r²SCAN gives tetragonal Mg₅Se₂Te₃ in I4̄m2, #119 (+1.6% uniaxial strain along [001]) a strain energy Es of 0.545 meV atom⁻¹ and a uniaxial tensile stress (negative in compression) of 0.368 GPa.
r2SCAN+D3(BJ) predicts that monoclinic GaIn₃Se₂S₂ in Cm, #8 (at 1.5 GPa) has a lowest optical-branch frequency at the BZ center (negative for an imaginary mode) of 49.70 cm-1.
PET-OMAD-S (machine-learned potential) predicts that BaSi2 in C2/m has an energy relative to the P3̄m1 phase of 38.87 meV atom⁻¹.
r²SCAN predicts that tetragonal Ag₂MgSiTe₄ in I4̄, #82 has a formation energy of -0.3 eV atom⁻¹.
LDA predicts that tetragonal Al₂CO in P4̄m2, #115 has a formation energy of -1.4 eV atom⁻¹.
HSE gives rhombohedral Ni₂YGe in R3̄m, #166 a ΘD (elastic) of 329.1 K.
LDA gives trigonal CaBaLi₂P₂ in P3̄m1, #164 a computed electronic band gap of 0.5 eV.
PET-OMAD-S (machine-learned potential) gives Cs2MgCl4 in I4/mmm a formation energy of -2.0 eV atom⁻¹.
r²SCAN gives orthorhombic RhTa in Pnma, #62 a formation energy of -0.5 eV atom⁻¹.
r²SCAN gives trigonal ZnNiBaCl₆ in P312, #149 a maximum local spin moment of 1.624 μ_B.
r²SCAN gives monoclinic V₄C₃ in C2/m, #12 a cell volume per atom of 10 Å3/atom.
MACE-MPA-0 (machine-learned potential) gives Ti3SbGa2N2 in P3m1 a formation energy of -0.8 eV atom⁻¹.
HSE predicts that tetragonal GaNiGe in P4/nmm, #129 has a cell volume per atom of 14 Å3/atom.
PET-OMat-S (machine-learned potential) predicts that tetragonal BiCdSrF in P4/nmm, #129 (-2% uniaxial strain along [110]) has a strain energy Es of 1.060 meV atom⁻¹ and a uniaxial tensile stress (negative in compression) of -0.672 GPa.
HSE gives rhombohedral W₃V₂Zr₂ in R3̄m, #166 a computed electronic band gap of 0.0 eV.
CAM-B3LYP predicts that monoclinic BeBaSiO₄ in Cm, #8 has a computed electronic band gap of 9.3 eV.
HSE gives monoclinic Cd₃PBrI₂ in Pm, #6 (on the lattice of Cd3PClI2) a computed direct band gap of 2.133 eV.
HSE predicts that tetragonal Li₂NaRbTe₂ in P4mm, #99 has a computed electronic band gap of 2.7 eV.
HSE predicts that tetragonal AlVSc₂N in P4/mmm, #123 has a computed electronic band gap of 0.0 eV.
r²SCAN gives rhombohedral CdMg₃STe₃ in R3m, #160 (on the lattice of Mg3ZnSTe3) a static dielectric constant κ of 8.
Measurements on unstrained CoPdO2 (R-3m) find a band gap of 0 eV (a metal, no gap). vdW-DF2 gives delafossite CoPdO₂ (-1.2% biaxial strain in the (0001) plane) a computed electronic band gap of 0.0 eV.
GGA-PBEsol gives cubic SnPd₂Li in Fm3̄m, #225 a lowest optical-branch frequency at the BZ center (negative for an imaginary mode) of 119.6 cm-1.
GGA-PBEsol predicts that SrLa2O4 in Cmcm has a lowest optical-branch frequency at the BZ center (negative for an imaginary mode) of -39.78 cm-1.
HSE gives rhombohedral Cd₃Mg₂S₅ in R3m, #160 a computed electronic band gap of 2.7 eV.
In the lab, VInO4 (Cmcm) shows a volume of 13.53 Å³/atom (diffraction). GGA-PBEsol predicts that VInO₄-V has a cell volume per atom of 11 Å3/atom.
GGA-PBEsol predicts that B3 BeS (-2% biaxial strain in the (111) plane) has a cell volume per atom of 14 Å3/atom.
MS-PBEl predicts that trigonal Cd₂Au₂YMg in P3̄m1, #164 (+1.5% biaxial strain in the (0001) plane) has an electronic density of states near the Fermi level (within about 0.2 eV) of 0.457 states/eV per atom, a strain energy Es of 6.008 meV atom⁻¹ and a mean in-plane normal stress in the tension-positive convention of 2.946 GPa.
AM05 gives trigonal In₃Ti₂Hf in P3̄m1, #164 (remark: doubtful: it includes the strain energy of another functional's geometry) a formation energy of -0.1 eV atom⁻¹.
SevenNet-l3i5 (machine-learned potential) gives monoclinic NiV in P2/m, #10 a modulus of rigidity (Hill average) of 32.72 GPa, a Young's modulus E in the Hill approximation of 93.45 GPa, a VRH Poisson's ratio of 0.428, a polycrystalline longitudinal sound velocity of 5.810 km/s, a shear sound speed (polycrystalline) of 2.060 km/s and a ΘD (elastic) of 306.1 K.
HSE03 gives cubic Ni₄MnSc in F4̄3m, #216 a computed electronic band gap of 0.0 eV.
Measurements on unstrained Pb2Pd (I4/mcm) find a band gap of 0 eV (a metal, no gap). HSE12s predicts that tetragonal Pb₂Pd in I4/mcm, #140 (on the lattice of PdIn2) has a computed electronic band gap of 0.0 eV.
GGA-PBEsol predicts that orthorhombic SrSbNO₂ in Ima2, #46 has a formation energy of -1.4 eV atom⁻¹.